Crystal	Space group	Case	Method	Remark	Result	experiment
Ta2S3Se	P3m1, trigonal	-	DFT-LDA	-	mean atomic volume 18.5 Å^3/atom	-
KLuS2	R-3m, rhombohedral	pressure: 1 GPa	HSE06@PBE	-	calculated band gap 3.37 eV	KLuS2 (R-3m): optical gap = 4.03 eV (at room temperature, by photoluminescence excitation, on Eu-doped single-crystalline platelets)
VReS3Te	P3m1, trigonal	-	vdW-DF2	-	density of states within about 0.2 eV of the Fermi energy 0.666 states/eV per atom; spin polarisation near the Fermi level -29.57 %; maximum local spin moment 0.714 μB	-
BiRu2AsO6	R3	-1% biaxial strain in the (0001) plane	MACE-MPA-0 (machine-learned potential)	doubtful: it relaxed to a cell whose proportions differ from the given one's by over 8%	strain energy per atom 1.257 meV per atom; average in-plane stress (σ_xx + σ_yy)/2 (tensile > 0) -1.495 GPa	-
VNbC2	P-6m2, hexagonal	(0001) plane strained biaxially by -4.5%	AM05	-	density of states within about 0.2 eV of the Fermi energy 0.893 states/eV per atom; mean Fermi velocity ⟨v_F⟩ 2.859 10⁵ m/s; maximum local spin moment 0.000 μB	-
cubic InN	-	-	DFT (PBE)	-	density 6.637 g/cm3; ⟨d_NN⟩ 2.187 angstrom; cell length a 5.052 angstrom; closest interatomic contact involving indium 2.187 angstrom	density = 6.97 g/cm³ (cubic, X-ray), a = 4.98 Å (3C, 298 K)
TaSe2	-	sheet, +3% uniaxial strain along a shortest lattice vector	DFT-LDA	-	E_vac − E_F 5.68 eV	-
Ta2V3Mo3	Pmm2, orthorhombic	-	PET-OMat-S (machine-learned potential)	-	mean atomic volume 15.5 Å^3/atom	-
HgNiO2	R-3m, rhombohedral	-	DFT (PBEsol)	-	formation energy from the elements -0.64 eV per atom	-
Hf2Au	I4/mmm, tetragonal	under uniaxial strain of -2.25% in the [100] direction	PET-OMat-S (machine-learned potential)	-	mean atomic volume 20.4 Å^3/atom	unstrained Hf2Au (I4/mmm): volume = 20.19 Å³/atom (diffraction)
SrPbTi2O6	I4mm, tetragonal	under uniaxial strain of -1.5% in the [001] direction	DFT (PBEsol)	-	strain energy per atom 0.903 meV per atom; uniaxial stress (tension positive) -1.601 GPa	-
Cd3HgZn2Se6	P3m1, trigonal	(0001) plane strained biaxially by +1.5%	PET-MAD-S 1.6+D3(BJ) (machine-learned potential)	-	mean atomic volume 26.9 Å^3/atom	-
Sn2Si3	Cm, monoclinic	(001) plane strained biaxially by -1%	PET-OMat-S (machine-learned potential)	-	mean atomic volume 25.6 Å^3/atom	-
Ba2SnTiO6	P4/mmm, tetragonal	-	r2SCAN meta-GGA	-	calculated direct band gap 2.500 eV	-
NbWTe4	Pmn21, orthorhombic	(100) plane strained biaxially by +2.4%	r2SCAN+rVV10	-	density of states within about 0.4 eV of the Fermi energy 0.369 states/eV per atom	-
Li2TaNbO6	P4/m, tetragonal	-	DFT (PBE)	without LO-TO splitting	highest-frequency Γ mode without LO–TO splitting 857 cm^-1	-
Hf2Sn2SeS7	P1, triclinic	ε_biax = +1.5% in the (001) plane, all other strains zero	HSE06@PBE	doubtful: the step to a band edge, which was taken from another method's bands, may not hold here	calculated band gap 0.50 eV	-
CoNi3Al4	P4/mmm, tetragonal	pressure: 1.5 GPa	DFT-LDA	-	density of states within about 0.2 eV of the Fermi energy 0.461 states/eV per atom	-
Hf2Nb2CrN5	I4/mmm, tetragonal	(001) plane strained biaxially by +1.2%	DFT (PBE)	-	density of states within about 0.2 eV of the Fermi energy 0.434 states/eV per atom; spin polarisation near the Fermi level 7.30 %; maximum local spin moment 2.201 μB	-
ferroelectric LiTaO3	R3c, rhombohedral	-	HSE06@PBE	-	calculated direct band gap 5.683 eV	smallest direct gap = 4.9 eV (298 K)
CeC3O6H3	R3m, rhombohedral	-	PET-OMat-S (machine-learned potential)	-	mean atomic volume 10.9 Å^3/atom	volume = 10.49 Å³/atom (296 K, diffraction)
Li2NbOsO6	R3, rhombohedral	(0001) plane strained biaxially by -1.6%	DFT (PBEsol)	doubtful	strain energy per atom 3.367 meV per atom; average in-plane stress (σ_xx + σ_yy)/2 (tensile > 0) -3.304 GPa	-
In3NPAs	P3m1, trigonal	-	RPBE	-	mean atomic volume 25.0 Å^3/atom	-
ZrNiGe2Si2	C2, monoclinic	-	PET-OMat-S (machine-learned potential)	-	formation energy from the elements -0.13 eV per atom	-